Simulation summary

LDA predicts that Mo1 Nb3 Ru4 (Pmmm, #47) has a density of states within about 0.2 eV of the Fermi energy of 1.145 states/eV per atom.
LDA predicts that a sheet of ZnBi2Te4 (+3.6% biaxial strain in its plane) has an E_strained − E_unstrained of 17.45 meV per atom and a mean normal membrane stress (tension positive) of 3.204 N/m.
r2SCAN predicts that As3 Ga2 In3 P2 (R3m, #160) (+1% biaxial strain in the (0001) plane, other dimensions held) has a ⟨dNN⟩ of 2.511 angstrom and a distance from Ga to its farthest first-shell neighbor of 2.530 angstrom.
PBE predicts that zinc pyroarsenate (C2/m, #12) (+0.5% biaxial strain in the (100) plane) has a cell volume per atom of 12.6 Å3/atom. In the lab, unstrained Zn2As2O7 (C2/c) shows a volume of 12.13 Å³/atom (240 K, diffraction).